DFT-PBE gives the (010) surface of WMo (Cmmm) (9.0 Å film) an E_surf of 3.0 J m-2. DFT-PBEsol gives the (100) surface of Ga3Al2Sb5 (Imm2) (8.7 Å film) an E_surf of 0.6 J m-2. EAM (force field) gives a (110)-oriented tetragonal CoFe2Pd surface (P4/mmm) (3.8 Å film) an E_surf of 1.8 J m-2. DFT-PBEsol predicts that S replacing F in rhombohedral BBe2F2KO3 (R32) (1 in 8) has a cell parameter a of 4.434 Å, a lattice constant c of 19.78 Å, a mean dopant–nearest-neighbour distance of 2.077 Å and a change in average atomic volume of 5.282 %. PET-OMat-S (machine-learned potential) predicts that Cd2TeS (P4/mmm) has a volume of 25 A^3/atom. DFT-PBEsol gives tetragonal LiSbTe2 (P-42_1m) a cell parameter a of 7.345 Å, a lattice constant c of 4.275 Å, a ρ of 5.527 g/cm³, an avg. NN distance rNN of 2.866 Å and a minimum atomic pair distance r_min of 2.828 Å. r2SCAN+D3(BJ) gives monoclinic ordered Al0.5In0.5GaO3 (Cm) (remark: doubtful: it includes the strain energy of another functional's geometry) an alloy formation enthalpy from the Cm parent compounds InGaO3 and AlGaO3 of 59.71 meV atom⁻¹. DFT-r2SCAN gives the (0001) surface of Li3Ga2 (R-3m) (18.4 Å film) a density of states N(E) averaged over approximately EF ± 0.2 eV of 0.349 states/eV per atom. DFT-r2SCAN gives cubic ordered Sn0.125Si0.875C (F-43m) a compression modulus of 212 GPa. AM05 predicts that a (10-10)-oriented wurtzite BP surface (8.3 Å film) has an IP of 4.9 eV. r2SCAN+rVV10 gives a (100)-oriented rutile O2Ti surface (P4_2/mnm) (6.9 Å film) an IP of 8.1 eV. Measurements on O2Ti (P42/mnm) find an ionisation energy of 8.2 eV ((110) face). r2SCAN+SOC predicts that a neutral N-site vacancy (site 2 of 3) in rhombohedral ordered Hf0.6Zr0.4N (R-3m) (30-atom cell) has a density of states N(E) averaged over approximately EF ± 0.4 eV of 0.325 states/eV per atom.